Crystal & Symmetry & Case & Functional & Remark & Result & expt. \\
\hline
AgCuF₆ & P312, No. 149 & - & r2SCAN & - & volume 11.8 Å^3/atom & - \\
Al₂SeSn & I4̄2d, No. 122 & +1% biaxial strain parallel to (110) & HSE06 & - & calculated lowest direct bandgap 1.529 eV & - \\
BaSeSnTe & Pmm2, No. 25 & - & HSE06 & - & volume 37.5 Å^3/atom & - \\
Br₃Cd₂Cl₃ & C2, No. 5 & - & DSH & - & calculated band gap 5.66 eV & - \\
F₄KRb & Cmmm, No. 65 & - & PET-MAD-S 1.6 (machine-learned potential) & - & maximum zone-centre phonon frequency ω_max of the modelled cell 458.7 1/cm & - \\
CaCrMnP₂ & I4̄m2, No. 119 & - & r2SCAN & doubtful: it relaxed to a cell whose proportions differ from the given one's by over 8% & C13 37.59 GPa; C33 62.59 GPa; C44 35.54 GPa; max. atomic spin moment m_s 2.641 μ_B; VRH Poisson's ratio 0.225; polycrystalline P-wave velocity 5.515 km s⁻¹ & - \\
Si₂V₃ & P4/mbm, No. 127 & - & PET-MAD-S 1.6 (machine-learned potential) & - & formation energy -0.53 eV per atom & - \\
C₂Ta₂TiV & Pm, No. 6 & - & PBEsol & - & density of electronic states g(E) within roughly 0.2 eV on either side of the Fermi level 0.373 states/eV per atom; G_VRH 126.2 GPa; VRH-averaged elastic modulus E 320.2 GPa; isotropically averaged Drude plasma energy 3.249 eV; ρ_0λ averaged over transport directions 18.49 10⁻¹⁶ Ω m²; VRH Poisson's ratio 0.269 & - \\
LiAgGa2Se4 & I-42m & on the lattice of LiAgGa2S4 & HSE06 & - & calculated band gap 2.27 eV & unstrained Li0.5Ag0.5GaSe2 (alloy, I-42d): band gap = 2.2 eV \\
Cl₆Cs₂GeHg & Fm3̄m, No. 225 & - & WC & - & CBM effective mass 0.24 m₀ & - \\
Ta4Pd5Pt & Cmmm & - & PBEsol & - & polycrystalline P-wave velocity 4.697 km s⁻¹; transverse sound velocity v_t of the polycrystalline aggregate 2.385 km s⁻¹; Debye temperature Θ_D from the average sound velocity 318.7 K & - \\
MgMo₂Pt₃ & P4/mmm, No. 123 & - & r2SCAN & - & formation energy -0.46 eV per atom & - \\
Hg₄PbSe₂Te₃ & C2/m, No. 12 & - & r2SCAN & - & formation energy -0.16 eV per atom & - \\
MgPb2Br5Cl & Cm & - & DD-r²SCANH & - & calculated band gap 4.82 eV & - \\
Cu₂O₄Si & I4̄2d, No. 122 & - & r²SCAN+D4 & - & magnetic moment per atom 0.29 μB per atom & - \\
As₄SiSnZn₂ & I4̄2m, No. 121 & under 1 GPa & HSE06 & - & calculated band gap 0.78 eV & - \\
MgAg2GeS4 & P-42m & - & PBEsol & - & CBM effective mass 0.30 m₀ & - \\
NaSnH & P21/m & - & AM05 & - & volume 21.6 Å^3/atom & - \\
P₂PbRb₄ & R3̄m, No. 166 & - & HSE06 & - & C33 19.03 GPa; C44 5.64 GPa; VRH Poisson's ratio 0.271; polycrystalline P-wave velocity 2.416 km s⁻¹; transverse sound velocity v_t of the polycrystalline aggregate 1.354 km s⁻¹; Debye temperature Θ_D from the average sound velocity 126.4 K & - \\
Al₂CaNi₃ & P6/mmm, No. 191 & - & PBEsol & doubtful & density of electronic states g(E) within roughly 0.2 eV on either side of the Fermi level 0.395 states/eV per atom & - \\
HfN₂Nb & P6̄m2, No. 187 & (1,1) superlattice & r2SCAN & - & density of electronic states g(E) within roughly 0.4 eV on either side of the Fermi level 0.346 states/eV per atom; isotropically averaged Drude plasma energy 4.274 eV; unscreened plasma energy in the basal plane 3.575 eV; unscreened plasma frequency along c 5.407 eV; ρ_0λ averaged over transport directions 13.60 10⁻¹⁶ Ω m²; resistivity–mean free path product in the basal plane 18.91 10⁻¹⁶ Ω m² & - \\
MgTe (magnesium telluride) & F4̄3m, No. 216 & under uniaxial strain of -2.4% in the [001] direction & PBEsol on HSE06 bands with spin–orbit coupling & - & spherically averaged electron mobility μ_n (300 K) 440.6 cm²/(V s); electron mobility along the stress direction at room temperature 436.6 cm²/(V s); average electron mobility perpendicular to the stress at room temperature 442.5 cm²/(V s); μ_h (300 K, directional average) 38.94 cm²/(V s); hole mobility parallel to the applied stress at room temperature 47.63 cm²/(V s); mean transverse hole mobility μ_h (⊥ loading axis, T = 300 K) 34.59 cm²/(V s) & - \\
Sb2S2Se & R3m & - & r²SCAN+rVV10 & - & volume 25.2 Å^3/atom & - \\
Ag₃BiO₆Tl₂ & C2/m, No. 12 & -0.8% biaxial strain parallel to (100) & HSE06 & - & volume 16.8 Å^3/atom & - \\